Crystal & Symmetry & Case & Method & Remark & Volume per atom [Å^3/atom] & expt. \\
\hline
Ag5Pt5Sn2 & Pmmm & - & DFT-r2SCAN & - & 17 & - \\
Ag2CdSiS3Te & Cm & +1.6% biaxial strain in the (001) plane & PET-MAD-S 1.6 (machine-learned potential) & - & 24 & - \\
NaLiZnO2 & P3m1 & -2.4% uniaxial strain along [0001] & MACE-MPA-0 (machine-learned potential) & - & 11 & - \\
orthorhombic BaCoO$_{2}$ & Cmme & - & DFT-PBEsol & - & 14 & BaCoO2 (P3121): volume 16.62 Å³/atom (diffraction) \\
Pb5S2SeTe2 & I4mm & - & DFT (LDA) & - & 29 & - \\
A15 Mo$_{3}$Pt & Pm-3n & at 20 gigapascals & AM05 & - & 14 & Mo3Pt (Pm-3n) at ambient pressure: volume 15.50 Å³/atom (diffraction) \\
tetragonal Ti$_{3}$Cr$_{2}$C$_{2}$N$_{3}$ & I4mm & at 12 gigapascals & DFT-PBEsol & - & 9 & - \\
Fe3Co3Ni & I4mm & - & DFT-r2SCAN & - & 11 & - \\
monoclinic BaPAs & P2$_{1}$/m & - & DFT-PBEsol & - & 26 & - \\
monoclinic Zr$_{3}$Ti$_{2}$Se$_{10}$ & C2/m & - & rev-vdW-DF2 & - & 24 & - \\
tetragonal Sr$_{2}$ScNbO$_{6}$ & P4/mcc & - & DFT-PBEsol & - & 13 & - \\
rhombohedral CuInSe$_{2}$ & R-3m & +1.5% (0001) biaxial strain & DFT-r2SCAN & - & 21 & unstrained CuInSe2 (I-42d): volume 24.30 Å³/atom (293 K, diffraction) \\
triclinic C$_{4}$H$_{12}$Br$_{6}$O$_{4}$Ta$_{2}$ & P-1 & -1.5% (001) biaxial strain & HSE06+D3 & - & 15 & unstrained C4H12Br6O4Ta2 (P-1): volume 14.38 Å³/atom (100 K, diffraction) \\
rhombohedral Cd$_{7}$MgS$_{7}$Se & R3m & - & SevenNet-l3i5 (machine-learned potential) & - & 26 & - \\
Al3B5N5As3 & P3m1 & - & r2SCAN+rVV10 & - & 11 & - \\
orthorhombic Au$_{2}$SiSe$_{2}$S & Cmc2$_{1}$ & - & DFT-PBEsol & - & 25 & - \\
rhombohedral Rb$_{3}$NbSe$_{3}$Te & R3m & - & DFT-HSE06 & - & 39 & - \\
tetragonal Ti$_{2}$Cu$_{3}$ & I4/mmm & +1% (001) biaxial strain & DFT-r2SCAN & doubtful & 14 & unstrained Ti2Cu3 (I4/mmm): volume 13.77 Å³/atom (diffraction) \\
orthorhombic Ta$_{7}$W & Cmmm & +2% strain applied along the [100] axis & PET-MAD-S 1.6 (machine-learned potential) & - & 18 & - \\
orthorhombic Ta$_{4}$Ga$_{3}$Al & Pmm2 & +1.5% strain applied along the [001] axis & DFT-r2SCAN & - & 16 & - \\
Fe5Pt2 & C2/m & - & MACE-MPA-0 (machine-learned potential) & - & 13 & - \\
Al6AsP5 & Cm & - & DFT-PBEsol & - & 21 & - \\
monoclinic Y$_{6}$AsBi$_{3}$Sb$_{2}$ & C2 & - & DFT-PBEsol & - & 29 & - \\
monoclinic MgTa$_{2}$O$_{6}$ & C2/m & - & DFT-r2SCAN & - & 12 & MgTa2O6 (P42/mnm): volume 11.38 Å³/atom (diffraction) \\